Calculated properties

compound; space group; method; remark; result; experiment
radium titanium oxide (Ra2TiO4); No. 139; hybrid DFT (HSE06); -; "calculated least direct gap 3.40 eV; density 8.26 g/cm³; energy above competing phases 79 meV/atom"; -
LiSbS2; Fdd2; r2SCAN+rVV10; -; calculated least direct gap 0.70 eV; -
LiAsP2O7; No. 4; DFT (PBEsol); -; calculated least direct gap 4.73 eV; -
bismuth trioxide; No. 164; hybrid DFT (HSE06); -; calculated least direct gap 2.41 eV; Bi2O3 (β, tetragonal, P-421c): band gap 2.58 eV
Li3LuF6; C2/m; hybrid DFT (HSE06); -; calculated least direct gap 9.62 eV; -
LiAlGeO4; R3; hybrid DFT (HSE06); -; calculated least direct gap 5.99 eV; -
HfRaSeS2; No. 46; hybrid DFT (HSE06); -; calculated least direct gap 1.49 eV; -
olivine-type SnMg2Se4; -; DFT (r2SCAN); -; calculated least direct gap 1.94 eV; -
trisodium vanadate; No. 31; hybrid DFT (HSE06); -; calculated least direct gap 5.83 eV; -
LiBeAlF6; P1; hybrid DFT (HSE06); -; calculated least direct gap 9.67 eV; -
CuTb3GeO7; No. 173; r2SCANh; 4f levels left out; calculated least direct gap 3.23 eV; -
Li2CrMoO4; Imma; r2SCAN+U; -; calculated least direct gap 2.79 eV; -
chalcopyrite CuGaSe2; I-42d; hybrid DFT (HSE06); -; calculated least direct gap 1.34 eV; band gap 1.69 eV (295 K, E0(A) transition)
thallium scandium oxide (TlScO2); No. 59; hybrid DFT (HSE06); -; calculated least direct gap 1.03 eV; -
HfCa2P2Br2; No. 166; hybrid DFT (HSE06); -; calculated least direct gap 1.62 eV; -
CuGa3P2S2; Pmn21; hybrid DFT (HSE06); -; calculated least direct gap 1.55 eV; -
calcium scandium germanate garnet; -; hybrid DFT (HSE06); -; calculated least direct gap 5.54 eV; -
Hg3SnF6; C2/m; hybrid DFT (HSE06); -; calculated least direct gap 3.13 eV; -
cesium potassium indium chloride (Cs2KInCl6); No. 12; hybrid DFT (HSE06); -; calculated least direct gap 5.10 eV; -
Tl2ZrP2O8; No. 147; DFT (r2SCAN); -; calculated least direct gap 4.44 eV; -
PrHF2; I4/mmm; DFT (r2SCAN); 4f levels left out; calculated least direct gap 3.53 eV; -
mercury tin fluoride (Hg2SnF6); No. 12; hybrid DFT (HSE06); -; calculated least direct gap 3.81 eV; -
lead indium chloride (PbInCl3); No. 161; hybrid DFT (HSE06); -; calculated least direct gap 3.77 eV; -
2H-MoTe2; P63/mmc; hybrid DFT (HSE06); -; calculated least direct gap 1.44 eV; smallest direct gap 1.06 eV (roughly, as the A exciton's energy, at an unstated temperature, by spectroscopic ellipsometry, on exfoliated multilayer flakes)